DFT results

SiGe in I-4m2, on the lattice of SiSn by DFT-PBEsol -> avg. NN distance r_NN 2.754 Å, average nearest-neighbor distance at the 6-coordinate Ge site 2.833 Å
Ga7P6As in Cm by DFT-PBEsol -> polycrystalline longitudinal sound velocity 5.904 km/s, polycrystalline transverse sound velocity 3.447 km/s, θ_D from the mean sound velocity 416.3 K
In (indium) in Pm-3m by PET-OMAD-S (machine-learned potential) -> atomic volume 27.4 Å3/atom [experiment: In (I4/mmm): volume = 25.49 Å³/atom (diffraction)]
Sc3Al2N5 in C2/m, -1.5% biaxial strain in the (100) plane by PET-MAD-S 1.6 (machine-learned potential) -> atomic volume 9.9 Å3/atom
GeSi3C6 in Cm, -1.2% (010) biaxial strain by DFT-r2SCAN -> electronic density of states near the Fermi level (within about 0.2 eV) 0.062 states/eV per atom, E_strain 4.146 meV atom⁻¹, average in-plane normal stress (+ tensile, − compressive) -6.126 GPa
Cd2SnO4 in Fd-3m by DFT-PBE -> atomic volume 14.3 Å3/atom [experiment: Cd2SnO4 (Pbam): volume = 12.51 Å³/atom (diffraction)]
Mg4HgO5 in Immm by SevenNet-l3i5+D3(BJ) (machine-learned potential) (remark: without LO-TO splitting) -> top zone-centre optical mode 587 cm⁻¹
ZnPb4Se4S4 in R3m by DFT-PBE -> electronic density of states near the Fermi level (within about 0.4 eV) 0.493 states/eV per atom